Simulation summary

GaAl3PSbAs2 in #38 | rSCAN (remark: doubtful: it includes the strain energy of another functional's geometry) | mixing energy relative to GaAl3PSb3 and GaAl3PAs3 in the Amm2 structure 19.16 meV atom⁻¹
cotunnite-type BaH2, (100) facet, 9.9 Å slab | vdW-DF-cx | IP 4.46 eV
InAl2As3 in #119 | PBE+D3(BJ) | computed lowest direct bandgap 1.215 eV
HfTi3O8 in C222, In substituting for Ti (site 1 of 2), 1 in 9 | r2SCAN | net μ_spin per cell 1 Bohr magnetons | maximum spin magnetic moment on a single atom 0.543 Bohr magnetons
InGaSe2 in #160, nanosheet, layer count 2 | PBE+D3(BJ) | average nearest-neighbor distance 2.574 angstrom | geometric thickness (center to center of the outermost atoms) 13.25 angstrom | average interlayer spacing 8.132 angstrom
MgZnCl4 in C2/m | LDA | lowest optical-branch frequency at the BZ center (negative for an imaginary mode) 96.42 cm⁻¹
Al2NP in #156, (11-20) facet, 3.4 Å slab | HSE06 | EA 2.78 eV
Sc2O3 in R-3c | r2SCAN | computed VBM–CBM gap 4.75 eV [measured: Sc2O3 (Ia-3): band gap 5.7 eV]
In5PAs4 in Cm, Ge substituting for As (site 1 of 4), 1 in 12 | MACE-MPA-0 (machine-learned potential) | ΔE_sub 0.80 eV
NaAs in P212121, (100) surface, 5.9 Å film | PBEsol | E_surf 0.47 J/m²
ZrSnO4 in #141 | PBEsol | computed lowest direct bandgap 2.564 eV
GaAlN2 in #8, carbon-on-nitrogen substitution (site 2 of 6), substitution level 1/12 | PET-OMat-S+D3(BJ) (machine-learned potential) | ΔE_sub 3.89 eV
hexagonal LiI, (10-10) facet, 4.0 Å slab | PBE+D2 | computed VBM–CBM gap 4.75 eV [measured: LiI (P63mc): optical gap 6.12 eV (film, exciton spectrum)]
PtPdTe4 in #14, (001) facet, 10.0 Å slab | PET-MAD-S 1.6 (machine-learned potential) | E_surf 0.17 J/m²
InBN2 in P-4m2, Cd substituting for In, 1 in 8 | BLYP (remark: doubtful: it includes the strain energy of another functional's geometry) | ΔE_sub 0.34 eV
Hf3Ti2N5 in #166, zirconium-on-hafnium substitution (site 1 of 2), dopant: Zr, 8.33% | r2SCAN | electronic density of states near the Fermi level (within about 0.4 eV) 0.347 states/eV per atom
InAlSb2 in #156, (11-20) facet, 8.9 Å slab | HSE06@PBE | EA 3.66 eV
alpha-Bi, (0001) facet, 11.6 Å slab | r2SCAN (remark: doubtful) | electron work function 4.14 eV [measured: Bi (rhombohedral, R-3m): work function 4.34 eV]
BiSb3SeTe5 in #8, nanosheet, layer count 2 | HSE06 | IP 4.88 eV
InGa4As5 in #160, (11-20) facet, 4.1 Å slab | PBE | average nearest-neighbor distance 2.454 angstrom | geometric slab thickness excluding atomic radii 2.920 angstrom | shortest nearest-neighbor distance 2.430 angstrom
3R-WS2 in #160, nanosheet, layer count 3 | LDA | hole effective mass mh* harmonically averaged over directions 0.782 m_0
Sc2BiSbSe4Te2 in #1 | PBE+D3(BJ) | unit-cell parameter a 4.004 angstrom | lattice parameter b 6.937 angstrom | cell length c 9.867 angstrom
BaSr2Ti3O9 in #164 | TPSS (remark: doubtful: it includes the strain energy of another functional's geometry) | mixing energy relative to BaTiO3 and SrTiO3 in the Pm-3m structure 4.692 meV atom⁻¹
Rh3Si2 in #164, neutral interstitial oxygen atom, 30 atoms/cell | PBEsol | maximum atomic displacement in the host lattice 0.234 angstrom